compound & space group & case & experiment & method & remark & result \\
\hline
MoCu$_{3}$Te$_{4}$ & P-43m & - & - & PBEsol & - & density of states within about 0.2 eV of the Fermi level 0.772 states/eV per atom; shear modulus (Hill average) 19.56 GPa; Young's modulus (Hill average) 49.89 GPa; elastic constant C11 59.01 GPa; elastic constant C12 25.97 GPa; elastic constant C44 21.90 GPa \\
C$_{22}$H$_{24}$S$_{4}$ & P-1 & - & - & LDA & doubtful: it includes the strain energy of another functional's geometry & formation energy -0.07 eV/atom \\
Hg5MgSe5Te & Pmm2 & - & - & PET-OMAD-S (machine-learned potential) & without LO-TO splitting & highest zone-center phonon 277 cm-1 \\
ordered Cs$_{0.75}$Na$_{0.25}$Te & Immm & uniaxial ε_[001] = +1.6%, ε$_{⊥}$ = 0 & - & vdW-DF-cx & - & computed band gap 0.25 eV \\
Cs$_{2}$NiTeO$_{6}$ & P-3m1 & P = 16 GPa & - & HSE06 & - & volume 14.2 Å³/atom \\
Ti$_{2}$N$_{2}$S & P-3m1 & - & - & HSE06 & - & shear modulus (Hill average) 90.73 GPa; Young's modulus (Hill average) 234.5 GPa; elastic constant C11 307.1 GPa; elastic constant C12 147.0 GPa; elastic constant C13 117.0 GPa; elastic constant C33 316.1 GPa \\
C14 TiCr$_{2}$ & - & P = 6 GPa & TiCr2 (P63/mmc) at ambient pressure: volume = 14.05 Å³/atom (diffraction) & HSE06 & - & volume 12.7 Å³/atom \\
Ti4Si3O & Cmmm & - & - & r2SCAN & - & formation energy -0.82 eV/atom \\